First-principles data

a Rh2Si(100) slab (space group Pnma, No. 62) (film thickness 8.0 Å) was studied in hybrid DFT (HSE06), where its computed band gap equals 0.0 eV. A neutral La interstitial in IrLa3Pd2Sn3 (space group P-62m, No. 189) (27-atom simulation cell) was studied in DFT (r2SCAN), where its largest shift of a host atom equals 1.454 Å. Within hybrid DFT (HSE06), I on the Te site in InNi5Te (space group P4/mmm, No. 123) (1 of 4 replaced) is found to have a substitution energy of 1.7 eV. a GdInPd2(110) slab (space group Fm-3m, No. 225) (film thickness 7.1 Å) was studied in DFT (PBEsol), where its net magnetic moment equals 1.8 μB/atom. Zn on the Ge site (site 3 of 3) in AgGe4La2Pt3 (space group C222, No. 21) (1 of 12 replaced) was studied in DFT (r2SCAN), where its lattice constant a equals 6.264 Å, its lattice constant b equals 6.277 Å, its lattice constant c equals 10.08 Å, its mean distance from the doped site to its 5 nearest neighbours equals 2.599 Å and its change in volume per atom equals 0.087 %. LaPdZn11 (space group P-1, No. 2) was studied in DFT (PBEsol), where its density of states within about 0.4 eV of the Fermi level equals 0.334 states/eV per atom. Within DFT (PBEsol), a neutral Ge vacancy (site 2 of 4) in Fe2Ge7Y3 (space group P2/m, No. 10) (24-atom supercell, referenced to the pure elements) is found to have a formation energy of 2.7 eV. Ge on the Nb site in B2Nb (space group P-3m1, No. 164) (1 of 18 replaced) was studied in SG4, where its density of states within about 0.4 eV of the Fermi level equals 0.330 states/eV per atom. purple plague (AuAl2) (space group Fm-3m) was studied in vdW-DF2 (remark: doubtful: it includes the strain energy of another functional's geometry), where its formation energy equals -0.4 eV/atom. Experiment gives it a formation enthalpy of -30.2 kcal/mol (298 K). Within DFT (r2SCAN), CdSnO3 (space group R32) is found to have a computed widest gap near the Fermi level of 1.123 eV and a computed gap between filled and empty levels of 1.123 eV. Experiment gives CdSnO3 (Pnma) a band gap of 3.0 eV (powder). Within DFT (LDA), Sb on the Bi site in Ag5BiMg4 (space group P4/mmm, No. 123) (1 of 4 replaced) (remark: doubtful) is found to have a density of states within about 0.4 eV of the Fermi level of 0.279 states/eV per atom. a Se2Zr(100) slab (space group Pca2_1, No. 29) (film thickness 6.7 Å) was studied in HSE06@PBE, where its ionization energy equals 4.7 eV. When Se2Zr (P-3m1) is measured, the ionisation energy is 6.12 eV (single crystal, (001) face, photoemission). GeSi5 (space group P2_1/m, No. 11) was studied in hybrid DFT (HSE06), where its lattice constant a equals 6.703 Å, its lattice constant b equals 3.876 Å, its lattice constant c equals 9.480 Å, its density equals 2.873 g/cm³, its mean distance to the nearest neighbour equals 2.360 Å and its β of the conventional cell equals 90.03 °. Within hybrid DFT (HSE06), BeCd4MgTe8Zn2 (space group Cm, No. 8) is found to have a formation energy of -0.6 eV/atom. Within DFT (r2SCAN), Nb3O15Sr5V (space group P3m1, No. 156) is found to have a formation energy of -3.2 eV/atom. A neutral Ti-on-Ag antisite (site 2 of 2) in K2Ag2TiSe4 (space group C222) (36-atom cell) was studied in DFT (r2SCAN), where its net spin moment of the cell equals 1 μB and its largest spin moment on one atom equals 0.435 μB. Within DFT (LDA), a GeO2(010) slab (space group Cc, No. 9) (film thickness 13.4 Å) (remark: doubtful: the cells may differ in a second way, such as a distortion that only some of them made, so their differences needn't come from the stated change) is found to have an ionization energy of 7.7 eV. a GaHf4Zn(101) slab (space group P4/mcc, No. 124) (film thickness 8.1 Å) was studied in TASK, where its work function equals 3.3 eV. Within hybrid DFT (HSE06), neutral interstitial B in Ge2Ni2Yb (space group I4/mmm, No. 139) (25-atom supercell, referenced to the pure elements) (remark: doubtful: it includes the strain energy of another functional's geometry) is found to have a formation energy of 1.4 eV. Within DFT (LDA), a free-standing 2D crystal of SSe3SnTa (space group Pm, No. 6) (4-layer) (remark: doubtful) is found to have a work function of 5.5 eV. Within DFT (r2SCAN), BC3Co8 (space group C2/m, No. 12) is found to have a formation energy of 0.2 eV/atom. Within r2SCAN+SOC, a GeRh2SiZn4(11-20) slab (space group P-6m2, No. 187) (film thickness 6.1 Å) is found to have a work function of 4.7 eV. A neutral Ag vacancy (site 2 of 3) in Ag6Al6Ca (space group C2/m, No. 12) (26-atom supercell, referenced to the pure elements) was studied in DFT (LDA) (remark: doubtful: it includes the strain energy of another functional's geometry), where its formation energy equals 1.1 eV. Within HLE17, Y4SnPTe2 (space group P2/m) is found to have a density of states within about 0.4 eV of the Fermi level of 0.336 states/eV per atom.